DFT results

1. Eu6AgIn (P-6m2): MACE-MPA-0 (machine-learned potential) ΔHf -0.15 eV per atom
2. Sn₂BiKO₆ (Amm2): HSE06@PBE calculated bandgap 3.03 eV
3. LaCu2 (P6/mmm), at 2 GPa: PBE softest optical mode frequency at q = 0 (negative if unstable) 116.8 cm⁻¹
4. ordered Si₀.₆₂₅Ge₀.₃₇₅ (P4̄3m): B3LYP calculated min. direct gap 1.746 eV
5. cuprite Cu₂O: revPBE volume 13.5 Å^3/atom; vs measured: volume 12.97 Å³/atom (diffraction)
6. WMo (Cmmm), -1.6% uniaxial strain along [001]: PBE volume 15.9 Å^3/atom
7. LiNbO3-type MgSiO₃: RPBE hole effective mass mh* harmonically averaged over directions 1.892 m₀
8. Ag2CuSn (Pm): r²SCAN density of states N(E) averaged over approximately EF ± 0.2 eV 0.259 states/eV per atom
9. SnGeSi6 (P-42m), +0.75% uniaxial strain along [110]: PBE mean strain normal to the load axis -0.155 %
10. RuVBa₂O₆ (P4/mmm): PET-OMat-S (machine-learned potential) (remark: without LO-TO splitting) highest optical phonon frequency at Γ 583 cm⁻¹
11. Co₃Mn₃S₈ (R3̄m): PBE lattice parameter a 6.724 Å, c-axis lattice parameter 16.63 Å, volumetric mass density 4.576 g/cc, mean NN distance 2.202 Å, shortest Mn nearest-neighbour distance 2.345 Å, distance from manganese to the furthest atom in its first coordination sphere 2.354 Å
12. Ba5EuGe6Si2 (Cmmm): PBE+U largest single-site spin moment (m_max) 6.750 Bohr magnetons